How well do first-principles methods describe BaV2O6 (C222)?

Bulk modulus: calculated: r2SCAN+rVV10 61 GPa; r2SCAN 56 GPa | experiment: 50 GPa (powder X-ray diffraction in a diamond anvil cell below 4 GPa)
Formation energy: calculated: r2SCAN -2.843 eV/atom; r2SCAN+rVV10 -2.881 eV/atom; HSE06 -2.717 eV/atom; N12 -2.546 eV/atom; LDA -2.88 eV/atom; PBE+U -2.707 eV/atom; r2SCAN+U -2.714 eV/atom; HSEsol -2.751 eV/atom; PBEsol -2.67 eV/atom; vdW-DF2 -3.009 eV/atom | experiment: -2280 kJ/mol, or -2.63 eV/atom (formation enthalpy, 298 K, thermochemical tables)